First-principles data

Compound & Symmetry & System & Theory & Remark & Atomic volume [Å³ per atom] & measured \\
\hline
In3GaAl2N6 & P3m1 & +0.75% uniaxial strain along [1-100] & DFT (PBEsol) & - & 13 & - \\
B$_{2}$NP & P3m1, no. 156 & +1% uniaxial strain along [1-100] & DFT-LDA & - & 9 & - \\
Sr$_{2}$SnTiO$_{6}$ & Pmm2, no. 25 & - & DFT (PBEsol) & doubtful & 13 & - \\
Pb$_{2}$HfTiO$_{6}$ & Pmm2, no. 25 & - & DFT (PBE) & - & 14 & - \\
MgFeO$_{3}$ & R$\bar{3}$, no. 148 & - & SevenNet-l3i5 (machine-learned potential) & - & 10 & - \\
face-centered cubic Co & - & - & DFT (PBEsol) & - & 11 & volume 11.13 Å³/atom (diffraction) \\
Fe$_{7}$Co & C2/m, no. 12 & - & DFT (PBE) & - & 11 & - \\
Bi2Te3 & R-3m & - & DFT-LDA & - & 33 & volume 33.95 Å³/atom (diffraction) \\
In4Sb3P & P-43m & +1.5% uniaxial strain along [110] & MACE-MPA-0+D3(BJ) (machine-learned potential) & - & 32 & - \\
27R-SiC & R3m, no. 160 & +1.6% uniaxial strain along [11-20] & DFT (PBEsol) & - & 10 & unstrained SiC (27-layer polytype, R3m): volume 10.34 Å³/atom (diffraction) \\
KAgH$_{2}$O$_{2}$ & Pm, no. 6 & - & DFT (PBE) & - & 14 & - \\
AgNi$_{3}$Al$_{4}$ & P4/mmm, no. 123 & - & DFT (PBEsol) & - & 13 & - \\